CdAg2GeTe4 (I-4, no. 82) by GGA-PBEsol -> formation energy per atom -0.11 eV per atom
cubic Y2O3 (Ia-3) by r²SCAN -> formation energy per atom -3.89 eV per atom [experiment: formation enthalpy -1900 kJ/mol (298 K)]
Sc2VAlO6 (R3) by HSE -> formation energy per atom -3.32 eV per atom
Zn2CdS2Te (P3m1, no. 156) by GGA-PBEsol -> formation energy per atom -0.57 eV per atom
FeTaTi2 (P4/mmm, no. 123) by BEEF-vdW (remark: doubtful: it includes the strain energy of another functional's geometry) -> formation energy per atom -0.15 eV per atom
Au5Zn4Al (P4/mmm) by HSE (remark: doubtful: it includes the strain energy of another functional's geometry) -> formation energy per atom -0.26 eV per atom
β-vanadium(V) oxide by r2SCAN+D3(BJ) -> formation energy per atom -2.47 eV per atom [experiment: V2O5 (Pmmn): formation enthalpy -1551 kJ/mol, or -2.296 eV/atom (powder, 298 K, standard enthalpy quoted from the CRC Handbook)]
PbGeTeO6 (P312, no. 149) by r²SCAN -> formation energy per atom -1.44 eV per atom